{"formula": "HfNbGe2O8", "sg": "No. 115", "xc": "MACE-MPA-0 (machine-learned potential)", "volume per atom [Å³ per atom]": 10.7}
{"formula": "ordered AlP0.5As0.5", "sg": "No. 160", "case": "uniaxial [1-100] strain of -1%", "xc": "PET-OMat-S (machine-learned potential)", "volume per atom [Å³ per atom]": 22.0}
{"formula": "ordered In0.875Al0.125P0.875As0.125", "sg": "No. 6", "case": "(001)-plane biaxial strain: +1.5%", "xc": "MACE-MPA-0 (machine-learned potential)", "volume per atom [Å³ per atom]": 26.7}
{"formula": "ZrO2 (zirconium oxide)", "sg": "No. 137", "xc": "GGA-PBE", "volume per atom [Å³ per atom]": 11.6, "observed": "volume 11.13 Å³/atom (diffraction)"}